Computed values

formula; space group; measured; method; result
BaGeS3; P2_1/c, No. 14; -; r2SCAN+rVV10 shifted to the HSE06 gap; "n(589 nm) at 27° from c 2.32; refractive index at 589 nm in a direction 43° from the a axis 2.42; refractive index along the b axis at 589 nm 2.46"
PbYbBr4; P2/m, No. 10; -; r2SCAN+rVV10 shifted to the HSE06 gap; "RI at 589 nm (almost normal to the bc plane) 1.98; refractive index along the b axis at 589 nm 2.15; n(589 nm) at 5° from c 2.22"
Ba2SnO2Se2; I4/mmm, No. 139; -; r2SCAN shifted to the HSE06 gap; "ordinary refractive index at 589 nm 2.36; refractive index n in the crystallographic c direction at λ = 589 nm 2.70"
CaSn(AsO4)2; C2/m, No. 12; -; r2SCAN shifted to the HSE06 gap; "refractive index along the b axis at 589 nm 1.76; refractive index at 589 nm in a direction 13° from the a axis 1.76; n(589 nm) at 12° from c 1.81"
magnesium thioindate (MgIn2S4); I-42m, No. 121; -; r2SCAN+rVV10 shifted to the HSE06 gap; "ordinary refractive index at 589 nm 2.35; refractive index n in the crystallographic c direction at λ = 589 nm 2.37"
BaAuPuTe3; Cmcm, No. 63; -; r2SCAN+rVV10 shifted to the HSE06 gap; "a-axis refractive index at 589 nm 2.85; refractive index along the b axis at 589 nm 3.14; refractive index n in the crystallographic c direction at λ = 589 nm 3.15"
C26H16F8P2; P-1; -; r2SCAN+rVV10 shifted to the HSE06 gap; "refractive index at 589 nm in a direction 40° from the a axis 1.72; n(589 nm) at 43° from c 1.81; refractive index for 589 nm light polarised at an angle of 48° to the b-axis 1.99"
C10H22N4S2; P21/c; -; r2SCAN+rVV10 shifted to the HSE06 gap; "n(589 nm) at 25° from c 1.59; refractive index along the b axis at 589 nm 1.71; refractive index at 589 nm in a direction 10° from the a axis 1.78"
NpZn3As3; R-3, No. 148; -; r2SCAN shifted to the HSE06 gap; "ordinary refractive index at 589 nm 3.78; refractive index n in the crystallographic c direction at λ = 589 nm 3.93"
AlSO2Cl3; P-1, No. 2; -; r2SCAN+rVV10 shifted to the HSE06 gap; "refractive index for 589 nm light polarised at an angle of 33° to the b-axis 1.59; n(589 nm) at 36° from c 1.68; refractive index at 589 nm in a direction 37° from the a axis 1.84"
K3PaV2S6; C2/m; -; r2SCAN shifted to the HSE06 gap; "refractive index at 589 nm normal to the ab plane 2.27; refractive index along the b axis at 589 nm 2.75; a-axis refractive index at 589 nm 2.75"
Li2W(PO4)2; P2_1/c, No. 14; -; r2SCAN+U shifted to the HSE06 gap; "refractive index at 589 nm in a direction 7° from the a axis 1.83; refractive index at 589 nm nearly normal to the ab plane 1.88; refractive index along the b axis at 589 nm 1.88"
C13H18BrNO2S; P-1; -; r2SCAN+rVV10 shifted to the HSE06 gap; "refractive index for 589 nm light polarised at an angle of 32° to the b-axis 1.62; refractive index at 589 nm in a direction 24° from the a axis 1.78; n(589 nm) at 13° from c 1.81"
KNaSO4; P-3m1, No. 164; KNaSO4 (P3m1): refractive index 1.49 (powder, at 589 nm, in the basal plane, grain immersion), refractive index 1.494 (powder, at 589 nm, along c, grain immersion); r2SCAN shifted to the HSE06 gap; "ordinary refractive index at 589 nm 1.54; refractive index n in the crystallographic c direction at λ = 589 nm 1.56"
Cs2Cu2Si8O19; P2_1/m, No. 11; -; r2SCAN shifted to the HSE06 gap; "refractive index along the b axis at 589 nm 1.49; refractive index at 589 nm in a direction 34° from the a axis 1.53; n(589 nm) at 29° from c 1.54"
YbPdF6; R-3, No. 148; -; r2SCAN shifted to the HSE06 gap; "ordinary refractive index at 589 nm 1.95; refractive index n in the crystallographic c direction at λ = 589 nm 2.05"
YMn2S4; P-1, No. 2; -; r2SCAN shifted to the HSE06 gap; "refractive index for 589 nm light polarised at an angle of 37° to the b-axis 2.59; refractive index at 589 nm in a direction 34° from the a axis 2.84; n(589 nm) at 52° from c 3.01"
Mg30AlVO32; P4/mmm, No. 123; -; r2SCAN+U shifted to the HSE06 gap; "ordinary refractive index at 589 nm 1.66; refractive index n in the crystallographic c direction at λ = 589 nm 1.62"
Li3CoMnO6; C2, No. 5; -; r2SCAN+U shifted to the HSE06 gap; "refractive index at 589 nm normal to the ab plane 2.62; a-axis refractive index at 589 nm 3.52; refractive index along the b axis at 589 nm 3.51"
CaSn5Se6; C2/m, No. 12; -; r2SCAN+rVV10 shifted to the HSE06 gap; "n(589 nm) at 6° from c 4.77; refractive index along the b axis at 589 nm 4.89; RI at 589 nm (almost normal to the bc plane) 5.02"
Ca2CrTaO6; P2_1/m, No. 11; -; r2SCAN+U shifted to the HSE06 gap; "refractive index along the b axis at 589 nm 2.11; refractive index at 589 nm in a direction 28° from the a axis 2.15; n(589 nm) at 28° from c 2.16"
Y2S2BrCl; Pmm2, No. 25; -; r2SCAN+rVV10 shifted to the HSE06 gap; "a-axis refractive index at 589 nm 2.17; refractive index along the b axis at 589 nm 2.25; refractive index n in the crystallographic c direction at λ = 589 nm 2.08"
Sr2ZnAsP; Cmc2_1, No. 36; -; r2SCAN+rVV10 shifted to the HSE06 gap; "a-axis refractive index at 589 nm 3.44; refractive index along the b axis at 589 nm 3.38; refractive index n in the crystallographic c direction at λ = 589 nm 3.35"
C4H10K2O12P4Zn2; P-1; -; r2SCAN+rVV10 shifted to the HSE06 gap; "refractive index for 589 nm light polarised at an angle of 17° to the b-axis 1.61; refractive index at 589 nm in a direction 38° from the a axis 1.61; n(589 nm) at 45° from c 1.64"